{"formula": "Ta3In", "sg": "P4/mmm", "xc": "HSE06", "E_form [eV per atom]": -0.02}
{"formula": "Al3Ag", "sg": "Pmmm", "xc": "HSEsol", "density of states within about 0.2 eV of the Fermi energy [states/eV per atom]": 0.278}
{"formula": "Hf3MnP4", "sg": "P3m1", "xc": "PBEsol", "density of states within about 0.2 eV of the Fermi energy [states/eV per atom]": 0.414, "Voigt–Reuss–Hill shear modulus [GPa]": 89.01, "isotropic Young's modulus in the Voigt–Reuss–Hill (VRH) scheme [GPa]": 226.7, "elastic constant C11 [GPa]": 252.0, "elastic constant C12 [GPa]": 131.4, "elastic constant C13 [GPa]": 115.8}
{"formula": "solid hydrogen peroxide (HO)", "sg": "P4_12_12", "case": "at 2 GPa", "xc": "HSE06+D3", "min. optical phonon freq. at Γ (imag. as negative) [cm⁻¹]": 104.5}
{"formula": "cristobalite-type BAsO4", "case": "+2.4% biaxial strain in the (110) plane", "xc": "PBEsol+D3(BJ)", "energy difference ΔE with respect to the unstrained lattice [meV per atom]": 4.696, "mean biaxial stress (tension positive) [GPa]": 2.917}
{"formula": "Al2CuRh2", "sg": "P3m1", "xc": "MS-PBEl", "theoretical band gap E_g [eV]": 0.00}
{"formula": "CdMgO2", "sg": "R3m", "case": "at 4 GPa", "xc": "PBEsol0", "theoretical band gap E_g [eV]": 2.82}
{"formula": "Ti4N", "sg": "Pm-3m", "xc": "vdW-DF-cx", "density of states within about 0.4 eV of the Fermi energy [states/eV per atom]": 0.983}
{"formula": "CuLiV4C2", "sg": "P-6m2", "case": "on the lattice of V4AuCuC2", "xc": "HISS", "density of states within about 0.2 eV of the Fermi energy [states/eV per atom]": 0.518}
{"formula": "AuPtMg2Ba", "sg": "I4mm", "xc": "PBEsol", "elastic constant C33 [GPa]": 93.18, "elastic constant C44 [GPa]": 22.79, "direction-averaged ω_p [eV]": 4.756, "ħω_p,ab [eV]": 4.372, "c-axis Drude plasma frequency [eV]": 5.443, "direction-averaged resistivity scaling figure of merit (ρ_0λ) [10⁻¹⁶ Ω m²]": 15.94}
{"formula": "In2Tl2BrCl5", "sg": "P1", "xc": "HSE06", "remark": "doubtful: it includes the strain energy of another functional's geometry", "formation energy referenced to the R3 phases of TlInCl3 and TlInBr3 [meV per atom]": -0.830}
{"formula": "ZrTiPd", "sg": "P4/nmm", "xc": "MACE-MPA-0 (machine-learned potential)", "min. optical phonon freq. at Γ (imag. as negative) [cm⁻¹]": 73.56}
{"formula": "Zn3CdTeSSe2", "sg": "Amm2", "xc": "HSE06", "theoretical minimum direct band gap [eV]": 0.974}
{"formula": "ZnSnSeTe", "sg": "P6_3mc", "xc": "r2SCAN+rVV10", "volume per atom [Å³ per atom]": 29.7}
{"formula": "AlGaHgTe3Se", "sg": "P1", "xc": "r2SCAN", "static dielectric constant κ": 12.8}
{"formula": "Au7Pd", "sg": "Fm-3m", "xc": "HSE06", "E_form [eV per atom]": -0.06}
{"formula": "BAl4SbAs4", "sg": "Imm2", "case": "at 6 GPa", "xc": "r2SCAN", "theoretical band gap E_g [eV]": 1.21}
{"formula": "Zr3HfSeTe7", "sg": "Pm", "xc": "r2SCAN+D3(BJ)", "density of states within about 0.4 eV of the Fermi energy [states/eV per atom]": 0.218}
{"formula": "PtCaSi", "sg": "P4/nmm", "xc": "HSE06", "theoretical band gap E_g [eV]": 0.00}
{"formula": "PtLaO4", "sg": "P-1", "xc": "PBEsol", "density [g/cm3]": 7.812, "nearest-neighbor distance averaged over all atoms [angstrom]": 1.847, "lattice parameter a [angstrom]": 3.981, "unit-cell parameter b [angstrom]": 4.112, "c [angstrom]": 5.923, "average distance from the Pt site to its 4 nearest neighbors [angstrom]": 1.942}
{"formula": "MnP-type PtGe", "sg": "Pnma", "xc": "PET-OMAD-S (machine-learned potential)", "volume per atom [Å³ per atom]": 16.1, "experimental value": "volume 16.08 Å³/atom (diffraction)"}
{"formula": "V2PdSi2", "sg": "Immm", "xc": "PBEsol", "volume per atom [Å³ per atom]": 13.5}
{"formula": "VTeCl", "sg": "C2/m", "xc": "rVV10", "B_0 [GPa]": 36}
{"formula": "AgPd4Sr", "sg": "F-43m", "xc": "revTPSS", "E_form [eV per atom]": -0.25}
{"formula": "BiLiCa", "sg": "I4/mmm", "xc": "HSE12+SOC", "density of states within about 0.2 eV of the Fermi energy [states/eV per atom]": 0.125}
{"formula": "TaAlO4", "sg": "Cmmm", "xc": "HSE06", "volume per atom [Å³ per atom]": 10.3, "experimental value": "TaAlO4 (C2/m): volume 11.73 Å³/atom (diffraction)"}
{"formula": "MgBaTe2", "sg": "R3m", "xc": "PBEsol", "volume per atom [Å³ per atom]": 32.8}
{"formula": "Ru2NbHfN4", "sg": "P3m1", "xc": "HSE06", "theoretical band gap E_g [eV]": 0.00}
{"formula": "Cr2Ta", "sg": "Fd-3m", "case": "+1.5% biaxial strain in the (111) plane", "xc": "r2SCAN", "volume per atom [Å³ per atom]": 13.9, "experimental value": "unstrained Cr2Ta (P63/mmc): volume 14.11 Å³/atom (diffraction)"}
{"formula": "Nb2MoAl", "sg": "P42/mmc", "case": "on the lattice of V2MoAl", "xc": "PBEsol", "ρ_ph(300 K) in the ab plane [μΩ cm]": 55.01, "c-axis electron-phonon resistivity at 300 K [μΩ cm]": 77.28, "λ_e-ph": 1.112, "electronic mean free path ℓ at 300 K [nm]": 1.721}
{"formula": "AgAlO2", "sg": "P63/mmc", "xc": "MS2", "remark": "doubtful: it includes the strain energy of another functional's geometry", "E_form [eV per atom]": -2.12}
{"formula": "Ti2ZrS4Se2", "sg": "P3m1", "xc": "optPBE-vdW", "volume per atom [Å³ per atom]": 22.2}